First-principles data

tetragonal lead dioxide (PbO2) (I41/amd, no. 141) ((100)-plane biaxial strain: -3%) was studied in PBEsol, where its lowest Γ-point phonon frequency excluding acoustic modes (imaginary reported as negative) equals 41.39 cm⁻¹.

trigonal Al3 As4 In3 Sb2 (P3m1, no. 156) (pressure: 2 GPa) was studied in r2SCAN, where its lowest Γ-point phonon frequency excluding acoustic modes (imaginary reported as negative) equals 30.12 cm⁻¹.

Within optPBE-vdW, YTeH (P63/mmc) is found to have a lowest Γ-point phonon frequency excluding acoustic modes (imaginary reported as negative) of 91.28 cm⁻¹.

monoclinic In1 S2 Sb3 Se2 Te2 (Cm, no. 8) (in the Sb3GaSe2S2Te2 lattice) was studied in rVV10, where its lowest Γ-point phonon frequency excluding acoustic modes (imaginary reported as negative) equals 32.17 cm⁻¹.

Within EAM (force field), monoclinic Co1 Ni1 Zr2 (P21/m, no. 11) (+1% biaxial strain parallel to (001), zero out-of-plane strain) (remark: doubtful: it relaxed to a cell whose proportions differ from the given one's by over 8%) is found to have a lowest Γ-point phonon frequency excluding acoustic modes (imaginary reported as negative) of 39.32 cm⁻¹.

Within PBEsol, hexagonal Ag2 Ni1 Si1 (P63/mmc, no. 194) is found to have a lowest Γ-point phonon frequency excluding acoustic modes (imaginary reported as negative) of 81.64 cm⁻¹.

Within r2SCAN, orthorhombic ordered In0.75Al0.25As0.5Sb0.5 (Pmm2, no. 25) (+3% axial strain in the [010] direction) is found to have a lowest Γ-point phonon frequency excluding acoustic modes (imaginary reported as negative) of 38.69 cm⁻¹.

Within GFN1-xTB (tight binding), trigonal S1 Se5 Zr3 (P3m1, no. 156) ((0001)-plane biaxial strain: +1%) (remark: doubtful: it relaxed to a cell whose proportions differ from the given one's by over 8%) is found to have a lowest Γ-point phonon frequency excluding acoustic modes (imaginary reported as negative) of 19.76 cm⁻¹.

MgCdHg2Se4 (I-42m) (+1.6% uniaxial strain along [100]) was studied in HSE06, where its lowest Γ-point phonon frequency excluding acoustic modes (imaginary reported as negative) equals 26.33 cm⁻¹.

Mg3BN3 (P63/mmc) (-0.8% biaxial strain in the (10-10) plane) was studied in PBEsol, where its lowest Γ-point phonon frequency excluding acoustic modes (imaginary reported as negative) equals 43.83 cm⁻¹.

Within SevenNet-0 (machine-learned potential), rhombohedral Lu2 Pt1 Ru3 (R-3m, no. 166) is found to have a lowest Γ-point phonon frequency excluding acoustic modes (imaginary reported as negative) of 57.18 cm⁻¹.

epsilon-indium monoselenide (P-6m2, no. 187) (pressure: 4 GPa) was studied in rev-vdW-DF2, where its lowest Γ-point phonon frequency excluding acoustic modes (imaginary reported as negative) equals 30.69 cm⁻¹, its directionally averaged lattice thermal conductivity κ_L at room temperature equals 5.293 W/mK, its basal-plane (⊥ c) lattice thermal conductivity at room temperature equals 6.079 W/mK, its c-axis lattice thermal conductivity at room temperature equals 3.720 W/mK and its average lattice thermal conductivity of the isotopically pure crystal at room temperature equals 5.371 W/mK. In experiments on InSe (R3m) at ambient pressure, the thermal conductivity is 8.5 W/(m K) (in the basal plane, 295 K, beam-offset time-domain thermoreflectance). In experiments on InSe (γ, R3m) at ambient pressure, the thermal conductivity is 8.5 W/(m K) (in the basal plane) and the thermal conductivity is 0.76 W/(m K) (along c).

Within r2SCAN, orthorhombic Au2 Ge1 S1 Se2 (Cmc21, no. 36) is found to have a lowest Γ-point phonon frequency excluding acoustic modes (imaginary reported as negative) of 29.38 cm⁻¹.

Within MACE-MPA-0 (machine-learned potential), orthorhombic La1 Lu1 S3 (Cmcm, no. 63) is found to have a lowest Γ-point phonon frequency excluding acoustic modes (imaginary reported as negative) of 51.03 cm⁻¹.

AlNbO4 (I41md) was studied in HSE12s, where its lowest Γ-point phonon frequency excluding acoustic modes (imaginary reported as negative) equals 96.33 cm⁻¹.

Within PBEsol, Ba3P2Se8 (R-3m) is found to have a lowest Γ-point phonon frequency excluding acoustic modes (imaginary reported as negative) of -64.38 cm⁻¹.